HSE06+D3 run on body-centered orthorhombic beryllium dihydride finished: calculated band-gap energy = 6.45 eV
PBEsol run on C (Fd-3m) finished: elastic modulus C33 = 1071 GPa, elastic modulus C44 = 574 GPa, elastic modulus C66 = 574 GPa [expt.: C44 = 576 GPa (diamond, single crystal, 298 K, adiabatic)]
RPBE run on rock-salt caesium fluoride (Fm-3m, #225) finished: E_f = -2.54 eV/atom [expt.: formation enthalpy = -554.7 kJ/mol (B1, 298.15 K)]
PBE+U run on spinel zinc cobaltite finished: unit-cell edge length a = 8.159 angstrom [expt.: a = 8.06 Å (spinel)]
HSE06 run on wurtzite CdS (P63mc), on the r2SCAN+rVV10 structure finished: calculated band-gap energy = 2.22 eV [expt.: band gap = 2.42 eV (bulk)]
MS2 run on Cs5P5Se12 (P-4, #81) finished: mean atomic volume = 35.0 Å^3/atom [expt.: volume = 33.46 Å³/atom (292 K, diffraction)]
r2SCAN run on T1-pentamolybdenum trisilicide finished: cohesive energy (Ec) = 5.66 eV/atom
r2SCAN+D4 run on Ti3AlC2 (P63/mmc) (remark: without LO-TO splitting) finished: top zone-centre optical mode = 677 cm⁻¹ [expt.: highest zone-centre phonon = 663.2 cm⁻¹ (Raman scattering)]
HSE06, corrected for spin-orbit coupling run on TlCuSe2 (I-42d) finished: calculated band-gap energy = 0.00 eV
GLLB-SC run on calomel (dimercury dichloride), at the r2SCAN+rVV10 geometry finished: calculated band-gap energy = 3.64 eV [expt.: band gap = 3.5 eV]
PBE0 run on LiF (lithium fluoride) (remark: of the electrons alone, at long wavelengths) finished: index of refraction = 1.40, Δn = 0.000 [expt.: refractive index = 1.39 (average index)]
PBE0 run on CdCl2 (cadmium(II) chloride) (R-3m, #166) finished: mean atomic volume = 29.1 Å^3/atom [expt.: volume = 24.94 Å³/atom (diffraction)]
PBE0 run on CTGS (catangasite) (remark: of the electrons alone, at long wavelengths) finished: index of refraction = 1.77, Δn = 0.0572
HSE06+D3 run on α-tungsten monoboride (I4_1/amd, #141) finished: elastic modulus C33 = 697 GPa, elastic modulus C44 = 278 GPa, elastic modulus C66 = 312 GPa
OFR2 run on antifluorite disodium selenide finished: mean atomic volume = 25.2 Å^3/atom [expt.: volume = 26.31 Å³/atom (diffraction)]
PBEsol run on Mn4Nb2O9 (P-3c1) finished: static dielectric constant ε0 = 25.4 [expt.: static permittivity = 16 (at microwave frequency)]
BLYP run on rock-salt thulium monoarsenide finished: mean atomic volume = 24.7 Å^3/atom [expt.: volume = 23.28 Å³/atom (diffraction)]
HSE06 run on almandine garnet Fe3Al2Si3O12 finished: net spin moment = 0.20 μB per atom
LDA run on Sb2O5 (diantimony pentoxide) (C2/c, #15) finished: mean atomic volume = 11.3 Å^3/atom [expt.: volume = 11.37 Å³/atom (diffraction)]
TASK run on RbBiGeS4 (P21/c), on the r2SCAN+rVV10 structure finished: calculated Eg^dir = 2.75 eV
PBE+D3 run on pyrite-type platinum diantimonide finished: calculated band-gap energy = 0.00 eV [expt.: band gap = 0.1 eV]
BEEF-vdW run on Li4GeS4 (lithium orthothiogermanate) (Pnma, #62) finished: unit-cell edge length a = 14.082 angstrom, b-axis length = 7.780 angstrom, c-axis lattice parameter = 6.237 angstrom [expt.: a = 14.034, b = 7.755, c = 6.15 Å (diffraction, on the paper's own axes)]
r2SCANh run on BaCuB2O5 (C2, #5) finished: mean atomic volume = 13.1 Å^3/atom [expt.: volume = 13.04 Å³/atom (diffraction)]
revPBE+D3 run on delta-aluminum oxide hydroxide (Pmn2_1, #31) finished: G (polycrystalline average) = 144 GPa, E_iso = 335 GPa, ν (polycrystalline) = 0.165, elastic modulus C11 = 406 GPa, elastic modulus C12 = 66.6 GPa, elastic modulus C13 = 90.1 GPa [expt.: shear modulus = 145.2 GPa (single crystal, Brillouin scattering)]
r2SCAN+rVV10 run on calcite-type gallium orthoborate finished: mean atomic volume = 8.5 Å^3/atom [expt.: volume = 8.53 Å³/atom (100 K, diffraction)]
rev-vdW-DF2 run on lanthanum cobalt germanide (LaCoGe3) (I4mm, #107) finished: net spin moment = 0.00 μB per atom
revTPSS run on thallium mercury sulfide (Tl2Hg3S4) (C2/c, #15) finished: E_f = -0.21 eV/atom
vdW-DF2 run on L21 Ni2HfGa finished: net spin moment = 0.00 μB per atom
r2SCAN with independent particles and HSE06's gap, where absorption reaches 1 per μm run on α-magnesium dihydride (P4_2/mnm, #136), using the r²SCAN-relaxed structure (remark: by direct transitions alone, 0.94 eV above the indirect gap) finished: calculated optical gap = 5.79 eV
r2SCAN run on EuIrGe3 (I4mm) finished: unit-cell edge length a = 4.431 angstrom, c-axis lattice parameter = 10.037 angstrom [expt.: a = 4.43, c = 10.041 Å (tetragonal BaNiSn3-type, powder XRD)]
vdW-DF3-opt2 run on SrHI3O9 (P2_1/c, #14) finished: calculated Eg^dir = 3.01 eV
LAK run on CsSbSe2 (P21/c) finished: unit-cell edge length a = 16.503 angstrom, b-axis length = 10.332 angstrom, c-axis lattice parameter = 7.444 angstrom, unit cell parameter beta = 98.66 °